Simulation summary

[SCAN] SnGa₂MgAs₄ (space group I-42m), Hg_Ga defect, 1 in 10: computed width of the largest electronic gap close to EF = 0.471 eV, computed energy separation between the highest filled and lowest empty states = 0.000 eV
[DFT-HSE06] alpha-OsP4 (space group P21/c), Mn substituting for Os, 1 in 6 (remark: doubtful: the step to a band edge, which was taken from another method's bands, may not hold here): computed width of the largest electronic gap close to EF = 0.954 eV, computed energy separation between the highest filled and lowest empty states = 0.954 eV; vs lab value: undoped OsP4 (r, CdP4 type, P21/c): band gap 0.4 eV (powder, 300 to 500 K, thermal gap, twice the resistivity activation energy, resistivity vs temperature)
[DFT-HSE06] H₂Ti₆O₁₃ (space group C2/m), neutral V_Ti defect (site 2 of 3), 42-atom cell (remark: doubtful: the cell isn't fully relaxed): computed width of the largest electronic gap close to EF = 2.088 eV, computed energy separation between the highest filled and lowest empty states = 2.088 eV, total spin moment per cell = 0.000 Bohr magnetons, maximum local spin moment = 0.773 Bohr magnetons
[WC] Ga₂Ca₂O₅ (space group Ima2): computed width of the largest electronic gap close to EF = 2.367 eV, computed energy separation between the highest filled and lowest empty states = 2.367 eV
[DFT-r2SCAN] Al₂NP (space group Cm), Si_P defect (site 1 of 2), 1 in 8 (remark: doubtful: the cells may be in different spin or electronic states, so their differences needn't come from the stated change): computed width of the largest electronic gap close to EF = 0.393 eV
[DFT-HSE06] K2NiF4-type Ca2SiO4 (space group I4/mmm): computed width of the largest electronic gap close to EF = 6.124 eV, computed energy separation between the highest filled and lowest empty states = 6.124 eV
[CAM-B3LYP] Ca₂LiNSe (space group P4/mmm), Ge_N defect, 1 in 8: computed width of the largest electronic gap close to EF = 1.274 eV, computed energy separation between the highest filled and lowest empty states = 0.000 eV, total spin moment per cell = 1 Bohr magnetons, maximum local spin moment = 0.288 Bohr magnetons
[HISS+SOC] zinc-blende HgSe (space group F-43m), Pb substituting for Hg, 1 in 16: computed width of the largest electronic gap close to EF = 0.593 eV, computed energy separation between the highest filled and lowest empty states = 0.593 eV; vs lab value: undoped HgSe (F-43m): band gap 0.0 eV (zero-gap material)
[DFT (LDA)] HfAgYS₄ (space group Imma), Ta_Hf defect, 25% Ta: computed width of the largest electronic gap close to EF = 0.274 eV, computed energy separation between the highest filled and lowest empty states = 0.000 eV
[DFT-HSE06] PtAgScO₄ (space group Imma), neutral V_O defect (next to 1 Ag, 1 Pt and 2 Sc), 28-atom cell: computed width of the largest electronic gap close to EF = 2.101 eV, computed energy separation between the highest filled and lowest empty states = 2.101 eV
[DSH] scheelite-type barium molybdate(VI), Pd_Mo defect, 1 in 4: computed width of the largest electronic gap close to EF = 4.633 eV, computed energy separation between the highest filled and lowest empty states = 4.633 eV; vs lab value: BaMoO4 (I41/a): optical gap 4.43 eV (at an unstated temperature, by optical absorption, on a single crystal)
[r²SCAN+D4] Ga₄InN₅ (space group Imm2), neutral V_Ga defect (site 2 of 2), 30-atom cell: computed width of the largest electronic gap close to EF = 0.318 eV, computed energy separation between the highest filled and lowest empty states = 0.306 eV; vs lab value: Ga4InN5 (alloy, P63mc): band gap 2.58 eV (film, 51 nm, band-edge photoluminescence peak)
[DFT-HSE06] wurtzite cadmium(II) selenide (space group P6₃mc), Be_Cd defect, 25% Be: computed width of the largest electronic gap close to EF = 1.821 eV, computed energy separation between the highest filled and lowest empty states = 1.821 eV; vs lab value: undoped CdSe (α, P63mc): band gap 1.74 eV (298 K)
[HSE06+D3(BJ)] HfCl2Br2 (space group P2/c), Bi substituting for Hf, 1 in 6: computed width of the largest electronic gap close to EF = 3.570 eV, computed energy separation between the highest filled and lowest empty states = 0.626 eV, total spin moment per cell = 1 Bohr magnetons, maximum local spin moment = 0.205 Bohr magnetons
[B1WC] K2Pb2O3 (space group I213), neutral O interstitial, 28-atom cell: computed width of the largest electronic gap close to EF = 1.599 eV, computed energy separation between the highest filled and lowest empty states = 1.599 eV
[DFT-HSE06] InAl4BAs6 (space group P3m1), Sn substituting for In, 1 in 4 (remark: doubtful): computed width of the largest electronic gap close to EF = 0.365 eV
[DFT-PBEsol] Mg₂Si (dimagnesium silicide) (space group Fm-3m), Nb_Mg defect, 3.85% Nb (remark: doubtful: the moment doesn't fit the electron count, so bands are partly filled on this k-mesh): computed width of the largest electronic gap close to EF = 0.371 eV, computed energy separation between the highest filled and lowest empty states = 0.000 eV; vs lab value: undoped Mg2Si (antifluorite, Fm-3m): band gap 0.77 eV (0 K, indirect)
[DFT-HSE06] InGa2AlAs4 (space group Pmm2), neutral As vacancy (next to 2 Al and 2 In), 32-atom cell: computed width of the largest electronic gap close to EF = 0.595 eV, computed energy separation between the highest filled and lowest empty states = 0.000 eV
[TASK] AuScOSe (space group P2₁), neutral V_Au defect (2-fold site), 32-atom cell (remark: doubtful): computed width of the largest electronic gap close to EF = 1.860 eV
[OFR2] fergusonite yttrium niobate (space group C2/c, monoclinic), substitutional Mn impurity at the Y site, substitution level 1/4: computed width of the largest electronic gap close to EF = 1.006 eV, computed energy separation between the highest filled and lowest empty states = 1.006 eV; vs lab value: undoped YNbO4 (monoclinic fergusonite, C2/c): band gap 4.55 eV (powder, UV-vis diffuse reflectance)
[DFT-HSE06] NiBa₃O₄ (space group R-3c), S_O defect (next to 6 Ba), 1 in 16: computed width of the largest electronic gap close to EF = 3.360 eV, computed energy separation between the highest filled and lowest empty states = 3.360 eV, total spin moment per cell = 8 Bohr magnetons, maximum local spin moment = 1.554 Bohr magnetons
[DFT-HSE06] PbFAt, sheet: computed width of the largest electronic gap close to EF = 2.501 eV, computed energy separation between the highest filled and lowest empty states = 2.501 eV
[DFT-r2SCAN] In2Ga5P7 (space group Cm), Sn substituting for In (site 2 of 2), 1 in 4: computed width of the largest electronic gap close to EF = 1.453 eV, computed energy separation between the highest filled and lowest empty states = 0.000 eV
[optB88-vdW] wolframite indium orthotantalate (space group P2/c), Zn_Ta defect, 1 in 4: computed width of the largest electronic gap close to EF = 3.214 eV, computed energy separation between the highest filled and lowest empty states = 0.000 eV
[SCAN] Al₃Ga₂In₃P₈ (space group Cm): computed width of the largest electronic gap close to EF = 1.692 eV, computed energy separation between the highest filled and lowest empty states = 1.692 eV
[DFT-HSE06] GaIn₃P₄ (space group Pm): computed width of the largest electronic gap close to EF = 1.448 eV, computed energy separation between the highest filled and lowest empty states = 1.448 eV; vs lab value: In0.75Ga0.25P (P63mc): band gap 1.6 eV (nanostructure, 10 K, photoluminescence assigned to band-to-band emission)
[DFT (LDA)] ZnTlCl₃ (space group C2/m), neutral V_Cl defect (1-fold site), 30-atom cell: computed width of the largest electronic gap close to EF = 2.483 eV, computed energy separation between the highest filled and lowest empty states = 0.275 eV
[r²SCAN+rVV10] PbCuF₆ (space group P-1): computed width of the largest electronic gap close to EF = 0.678 eV, computed energy separation between the highest filled and lowest empty states = 0.678 eV
[DFT (LDA)] Zn₃CdTe₄ (space group P-4m2), Cl_Te defect (next to 2 Cd and 2 Zn), 1 in 16: computed width of the largest electronic gap close to EF = 0.737 eV, computed energy separation between the highest filled and lowest empty states = 0.000 eV
[DFT-HSE06] RbKAgP (space group P21/m), neutral Rb-on-Ag antisite, 32-atom cell: computed width of the largest electronic gap close to EF = 1.357 eV, computed energy separation between the highest filled and lowest empty states = 1.357 eV
[DFT-HSE06] Cs₂UBr₆ (dicesium uranium hexabromide) (space group Fm-3m), neutral V_Cs defect, 36-atom cell (remark: doubtful): computed width of the largest electronic gap close to EF = 1.040 eV
[rVV10] TaCl₄ (tantalum(IV) chloride) (space group C2/m), Nb_Ta defect, 1 in 12: computed width of the largest electronic gap close to EF = 0.935 eV, computed energy separation between the highest filled and lowest empty states = 0.935 eV